DFT results

DFT-PBE predicts that Fe3GeS4O in P-6m2 (+2.4% biaxial strain in the (0001) plane) has a DOS within ~0.2 eV of EF of 0.944 states/eV per atom, a spin polarization ratio near the Fermi energy of -58.81 %, a maximum site-projected spin moment of 3.395 μB, a strain energy of 6.703 meV/atom and a mean in-plane stress σ∥ (positive = tensile) of 2.917 GPa. PET-OMAD-S (machine-learned potential) gives C4Ge2Si3Sn3 in Cm, #8 a cell volume per atom of 16 Å3/atom. In experiments on O3RuSr (Pnma) at ambient pressure, the band gap is 0 eV (a metal, no gap). DFT-HSE06 gives cubic O3RuSr in Pm-3m, #221 (at 2.5 GPa) a calculated E_gap of 0.0 eV. r2SCAN+rVV10 predicts that trigonal Te in P3221 (+2.4% uniaxial strain along [0001]) has a frequency of the lowest Γ-point optical mode (negative values denote imaginary frequencies) of 85.34 cm^-1. TPSS predicts that CoMn2Ni in P4/mmm, #123 has a heat of formation of -0.1 eV per atom. Measurements on AlCuO2 (R-3m) at ambient pressure find a volume of 10.04 Å³/atom (diffraction). DFT-PBE predicts that AlCuO2 in R3m, #160 (at 4.5 GPa) has a cell volume per atom of 10 Å3/atom. DFT-PBEsol gives HfO4Zr in Cmmm, #65 (remark: without LO-TO splitting) a highest Γ-point phonon frequency of 784 cm^-1. PET-OMat-S (machine-learned potential) gives C2SiW in R3m, #160 a heat of formation of 0.3 eV per atom. PBE0 predicts that W2SSe3 in P-3m1 (P-3m1 order with 5% unlike pairs) (remark: doubtful: it includes the strain energy of another functional's geometry) has an energy per atom referenced to the P3m1 atomic arrangement of 0.509 meV/atom. MACE-MPA-0 (machine-learned potential) gives BaGa5 in P6/mmm, #191 a B0 of 40 GPa. Measurements on Na4O5Te (P-1) find a = 5.563, b = 5.714, c = 8.462 Å (on the paper's own axes). DFT-PBE gives Na4O5Te in P-1, #2 (-3.6% biaxial strain in the (100) plane) an a of 5.823 Å, a unit cell dimension b of 5.606 Å, a c lattice constant of 8.322 Å, a ρ of 4.105 g/cm³, a mean NN distance of 2.095 Å and a minimum first-shell coordination distance d_min of Na of 2.262 Å. DFT-HSE06 predicts that GeO4Sn in Cmmm, #65 has a calculated smallest valence-to-conduction band gap at the same k-point of 2.928 eV.